Fe8Ta3Mg in P3m1, #156 was studied in r2SCAN + spin-orbit coupling, where its magnetic anisotropy constant equals 1.52 MJ/m³, its magnetic anisotropy energy equals 0.19 meV per magnetic atom, its magnetic anisotropy field equals 3.4 T, its magnetic hardness parameter equals 1.25, its bound on the energy product equals 244 kJ/m³ and its spin magnetisation equals 1.11 T.
Within r2SCAN+rVV10, Cr2SeSCl2 in Pmm2, #25 is found to have a Curie temperature of 154 K, a mean field temperature of 311 K, a Curie Weiss temperature of 311 K and a magnon bandwidth of 77 meV.
PaNdO4 in R-3m, #166 was studied in r²SCAN (remark: 4f levels left out), where its calculated band gap equals 3.7 eV.
Within r²SCAN, Am6NpO12 in R-3, #148 is found to have an electron effective mass of 2.90 m_e.
PtPd6Fe2 in P2_1/c, #14 was studied in r²SCAN, where its formation energy equals -0.1 eV/atom.
Mo3W4V4 in C2/m, #12 was studied in r²SCAN, where its formation energy equals -0.1 eV/atom.
Within r2SCAN+rVV10, ThCsS2F in P2_1/m, #11 is found to have an energy above hull of 37 meV/atom, a cohesive energy of 5.46 eV/atom, a density of 4.81 g/cm³ and a formation energy with spin-orbit coupling of -2.629 eV/atom.
Within r2SCAN+U+rVV10, Ti3SIBr6 in P3m1, #156 is found to have an energy above hull of 24 meV/atom, a density of 4.22 g/cm³ and a formation energy with spin-orbit coupling of -1.353 eV/atom.
Ru4TiBa10O20 in Fmm2, #42 was studied in r²SCAN, where its magnetisation equals 0.18 T and its spin polarisation at Fermi level equals -92 %.
Bi2SrO4 in C2/m, #12 was studied in r2SCAN+rVV10, where its bulk over shear modulus equals 1.49, its longitudinal sound speed equals 2.79 km/s, its transverse sound speed equals 1.66 km/s, its mean sound speed equals 1.84 km/s, its Debye temperature equals 210 K and its minimum lattice thermal conductivity equals 0.50 W/(m K).
Within r²SCAN, Y5Pd4Si6 in Immm is found to have a field gradient Vzz (Pd) of 6.96 ×10²¹ V/m², a field gradient's asymmetry (Pd) of 0.40, a quadrupole coupling size (Pd) of 111 MHz and a highest NQR line (Pd) of 32.4 MHz.
Ni2Ca2O5 in Pbam, #55 was studied in r2SCAN+U, where its electrons per atom (filled shells, Ni 3d) equals 8.1, its band centre from the Fermi level (filled shells, Ni 3d) equals -3.56 eV, its electrons per atom (filled shells, O 2p) equals 5.2 and its band centre from the Fermi level (filled shells, O 2p) equals -2.49 eV.
PaEr3Rb3S8 in R-3m, #166 was studied in r2SCAN+rVV10 shifted to the HSE06 gap, where its refractive index at long wavelengths equals 2.09, its electronic permittivity equals 4.35, its refractive index at 589 nm equals 2.22, its birefringence at long wavelengths equals 0.121, its birefringence at 589 nm equals 0.225 and its onset of direct absorption at 1 per μm equals 2.09 eV.
Within r²SCAN, Ag4TeS4 in I4/m, #87 is found to have a plasma frequency of 2.60 eV, a rms Fermi velocity of 3.25 ×10⁵ m/s, a resistivity times mean free path of 26.5 ×10⁻¹⁶ Ω m², a lowest plasma frequency of 2.18 eV, a highest plasma frequency of 3.28 eV and a resistivity times mean free path along best axis of 18.0 ×10⁻¹⁶ Ω m².
TaBiO4 in Pnc2, #30 was studied in HSE06, where its calculated band gap equals 4.5 eV. Experiment gives TaBiO4 (P-1) a band gap of 2.77 eV (powder, UV-visible diffuse reflectance).
Ni2CaO4 in P2/c, #13 was studied in r2SCAN+U, where its other spins edge below the valence band top equals 0.09 eV and its other spins edge above the conduction band bottom equals 0.26 eV.